{"formula": "PbRuO4", "sg": "P-421m", "xc": "LDA", "remark": "doubtful: it includes the strain energy of another functional's geometry", "formation enthalpy [eV per atom]": -1.3}
{"formula": "AlGaP2", "sg": "No. 115", "case": "neutral Al_Ga center, pure-element reservoirs, 32-atom supercell", "xc": "PBE+D3(BJ)", "remark": "doubtful: it includes the strain energy of another functional's geometry", "ΔE_f [eV]": -0.4}
{"formula": "BiNaSe2", "sg": "No. 160", "case": "neutral Se_i center, pure-element reservoirs, 32-atom supercell", "xc": "MACE-MPA-0 (machine-learned potential)", "ΔE_f [eV]": 1.5}
{"formula": "FeB-type lanthanum monosilicide", "sg": "No. 62", "measured": "a = 8.392, b = 3.999, c = 6.062 Å (X-ray diffraction, on the paper's own axes)", "xc": "GGA-PBEsol", "unit-cell edge length a [Å]": 8.356, "b-axis lattice constant [Å]": 3.962, "unit-cell parameter c [Å]": 5.983}
{"formula": "Pb2SSe", "sg": "No. 166", "case": "(11-20) slab, slab thickness = 6.5 Å", "xc": "GGA-PBEsol", "vacuum work function [eV]": 4.4}
{"formula": "Bi2SbTe3", "sg": "P3m1", "case": "neutral Te vacancy (site 4 of 6), 36-atom cell, from the pure elements", "xc": "PET-OMat-S+D3(BJ) (machine-learned potential)", "ΔE_f [eV]": 1.5}
{"formula": "Ge2BiSbTe5", "sg": "No. 8", "case": "(010) slab, slab thickness = 6.1 Å", "xc": "PET-OMat-S (machine-learned potential)", "surface energy [J m⁻²]": 0.1}
{"formula": "SnGeCSi5", "sg": "No. 1", "xc": "LAK", "electronic DOS in a window of about ±0.4 eV centered on the Fermi energy [states/eV per atom]": 0.092}
{"formula": "alpha-NiS", "sg": "P63/mmc", "measured": "volume = 13.71 Å³/atom (300 K, diffraction)", "xc": "SevenNet-l3i5 (machine-learned potential)", "V/N [Å^3/atom]": 13}
{"formula": "BN (boron nitride)", "sg": "No. 187", "xc": "LDA", "remark": "doubtful", "directional harmonic mean hole mass ⟨1/m_h*⟩⁻¹ [m₀]": 0.883}
{"formula": "α-elemental bismuth", "case": "(10-11) slab, slab thickness = 15.1 Å", "xc": "RPBE", "remark": "doubtful", "electronic DOS in a window of about ±0.2 eV centered on the Fermi energy [states/eV per atom]": 0.208}
{"formula": "In2BiTe3", "case": "(10-10) film, about 8 Å thick ({211} on the underlying cubic axes), with Sc for the outermost In", "xc": "GGA-PBEsol", "remark": "doubtful", "electronic DOS in a window of about ±0.2 eV centered on the Fermi energy [states/eV per atom]": 0.355}
{"formula": "AlScInN3", "sg": "No. 8", "xc": "GGA-PBE", "average distance from Sc to its 4 nearest neighbors [Å]": 2.112}
{"formula": "Zn2HgS2Se", "sg": "No. 156", "case": "Al_Hg center (next to 1 S and 3 Se), x_Al = 16.7%", "xc": "GGA-PBE", "remark": "doubtful: the moment doesn't fit the electron count, so bands are partly filled on this k-mesh", "total spin magnetic moment of the cell [μB]": 0.517, "highest spin moment of any atom [μB]": 0.025}
{"formula": "In2Sc2YN5", "sg": "No. 44", "case": "(010) slab, slab thickness = 6.9 Å", "xc": "GGA-PBE", "remark": "doubtful: it includes the strain energy of another functional's geometry", "surface energy [J m⁻²]": 0.9}
{"formula": "Ti2N2S", "sg": "Cmc21", "xc": "GGA-PBEsol", "theoretical band gap [eV]": 1.2}
{"formula": "CoMnTi2", "sg": "No. 123", "xc": "RPBE", "remark": "doubtful", "electronic DOS in a window of about ±0.2 eV centered on the Fermi energy [states/eV per atom]": 0.480, "spin polarization near the Fermi level [%]": 11.45}
{"formula": "Ga2AlAs3", "sg": "No. 36", "xc": "r²SCAN", "theoretical band gap [eV]": 1.5}
{"formula": "Sc2YN3", "sg": "No. 47", "xc": "PET-OMat-S (machine-learned potential)", "V/N [Å^3/atom]": 13}
{"formula": "3R-Nb2CS2", "case": "Cl_S center, site fraction 1/14", "xc": "r2SCAN+rVV10", "electronic DOS in a window of about ±0.4 eV centered on the Fermi energy [states/eV per atom]": 0.285}
{"formula": "TaHfN2", "sg": "No. 187", "case": "(11-20) slab, slab thickness = 4.5 Å", "xc": "r²SCAN", "theoretical band gap [eV]": 0.0}
{"formula": "SnSSe", "sg": "No. 10", "case": "freestanding sheet, thickness 1 layer", "xc": "HSE06@PBE", "E_vac − E_CBM [eV]": 5.1}
{"formula": "WIrO4", "sg": "I41md", "case": "neutral Ir-on-W antisite, 24-atom cell", "xc": "GGA-PBE", "electronic DOS in a window of about ±0.4 eV centered on the Fermi energy [states/eV per atom]": 0.407}
{"formula": "Ag (metallic silver)", "measured": "shear modulus = 30 GPa (polycrystal, annealed, commercial purity), Young's modulus = 80 GPa (fcc, 293 K), C11 = 120 GPa (fcc, single crystal, 298 K), C12 = 93.4 GPa (fcc, 298 K), C44 = 44.8 GPa (single crystal, 293 K, ultrasonic)", "xc": "EAM (force field)", "Voigt–Reuss–Hill shear modulus [GPa]": 29.86, "isotropic Young's modulus in the Voigt–Reuss–Hill (VRH) scheme [GPa]": 81.77, "elastic tensor component C11 [GPa]": 124.8, "elastic tensor component C12 [GPa]": 93.82, "elastic tensor component C44 [GPa]": 46.27}